{"compound": "w-BN", "space_group": "P63mc", "system": "(11-20) surface, 5.1 Å film", "experiment": "BN (hexagonal (h-BN), P63/mmc): smallest direct gap = 6.4 eV (film, 300 K, photocurrent spectroscopy)", "method": "r2SCAN", "calculated direct gap Eg,dir [eV]": 4.555}